Computed values

Compound; Symmetry; System; Method; Remark; Result; expt.
Rb3BS3; P21/c; -; DFT-r2SCAN; -; average volume per atom 30 Å³/atom; volume 29.69 Å³/atom (diffraction)
Li2Sr2Mg15; R-3m; (01-11) surface; DFT-r2SCAN; -; specific surface energy 0.7 J/m²; -
Hf5ScSi4(113) surface; No. 38; -; DFT-r2SCAN; -; specific surface energy 2.0 J/m²; -
SnCu2Pt5; No. 55; -; DFT-r2SCAN; -; "energy width of the hyperbolic regime 0.00 eV; chroma √(a*² + b*²) 6; L* 85; red–green coordinate a* 0.00; colour coordinate b* 6; minimum ħω_p over polarizations 3.60 eV"; -
Hg3SeS2; Imm2; -; r2SCAN+rVV10; only rough, in a semimetal; middle principal plasma frequency normalised by the highest 0.81; -
CdHgPCl; No. 51; -; r2SCAN+rVV10; -; average volume per atom 27 Å³/atom; -
NbCuTe2; No. 11; -; r2SCAN+rVV10; -; magnetic moment 0.0 Bohr magnetons per atom; -
InZnAsS; No. 160; -; perturbation theory (r2SCAN); -; high-frequency dielectric constant used as input to AMSET 8.3; -
SnZrSe4; No. 44; temperature: 600, bands: hse06, carriers: holes, doping: 19; AMSET without the carriers' screening of phonons (r2SCAN's bands fitted to HSE06's, with spin-orbit coupling); -; "Seebeck coefficient calculated with AMSET at 600 K and a hole concentration of 10¹⁹ cm⁻³ 396 uV/K; maximum p-type power factor at 600 K from AMSET 9.1 μW/(cm K²); maximum p-type power factor along the best axis at 600 K from AMSET 15.7 μW/(cm K²); thermoelectric power factor (PF) anisotropy ratio, best/worst axis, with hole doping optimized for the best axis (AMSET, T = 600 K) 4.0; dimensionless figure of merit at 600 K, optimized over hole concentration, for an assumed phonon thermal conductivity 0.37"; -
RuPr3Ge2; No. 62; -; DFT-PBEsol; -; B0 71 GPa; -
Cu2LiSbS4; No. 121; -; DFT-HSE06; -; calculated bandgap 1.5 eV; -
SmMnAlO5; Pbam; gap: HSE06, wavelength: 248, period: 100, width: 30, height: 150; Meep, on r2SCAN+U with the gap of HSE06; -; "wire-grid extinction ratio (ER) at λ = 248 nm 17.4 dB; 248 nm transmittance as a wire-grid polarizer 57 %"; -
Co4GaGe3; R3; -; DFT-r2SCAN; -; "theoretical density 8.87 g cm⁻³; decomposition energy ΔEd (compound minus competing phases) 39 meV per atom; cohesive energy of the solid 4.26 eV per atom; electronic DOS g(EF) 0.19 per eV per atom"; -
RbCuMnS2; I-4m2; -; Boltzmann equation in the hybrid HSE06; without scattering by spins; "κph anisotropy ratio (max/min, 300 K, HSE06-BTE) 2.04; lattice contribution to the thermal conductivity at 300 K, minimized over direction (Boltzmann equation, HSE06 hybrid functional) 0.89 W/(m K); directionally averaged HSE06 κL at 300 K 1.5 W/(m K)"; -
D-type Er2Si2O7; -; -; r2SCAN+rVV10; -; "modulus of rigidity 71 GPa; elastic modulus 184 GPa"; Young's modulus 144 GPa (polycrystal, nanoindentation)
ilmenite-type MgGeO3; R-3; -; DFT-HSE06; -; heat of formation -2.2 eV per atom; MgGeO3 (phase not stated): formation enthalpy -1208.3 kJ/mol (298 K)
Rh2ThLi; No. 123; -; DFT-r2SCAN; -; average volume per atom 17 Å³/atom; -
YF3; No. 165; -; r2SCAN0; -; "calculated minimum direct energy gap 11.44 eV; theoretical density 5.35 g cm⁻³; decomposition energy ΔEd (compound minus competing phases) 27 meV per atom"; YF3 (Pnma): density 5.069 g/cm³
10H-SiC; No. 156; -; DFT-HSE06; -; average volume per atom 10 Å³/atom; volume 10.34 Å³/atom (diffraction)
Y4PtAl; F-43m; -; r2SCAN, with independent particles; -; "imaginary part of the film's refractive index at 365 nm 2.19; real part of the film's complex refractive index at 365 nm 1.73"; -
Al2Co3Fe; No. 123; -; r2SCAN+rVV10; -; "highest magnetic moment on any atom 3.02 Bohr magnetons; magnetization 0.90 T; abs(P(EF)) 42 %; energetic preference for ferromagnetism over the lowest-lying alternative ordering 21 meV per magnetic atom"; -
AsPO5; No. 19; -; DFT-HSE06; -; "calculated minimum direct energy gap 4.50 eV; theoretical density 3.91 g cm⁻³; decomposition energy ΔEd (compound minus competing phases) -64 meV per atom"; -
SiSeS; No. 14; -; r2SCAN+rVV10; -; heat of formation -0.6 eV per atom; -
Mn5As4; No. 36; -; DFT-r2SCAN; -; "modulus of rigidity 36 GPa; elastic modulus 93 GPa"; -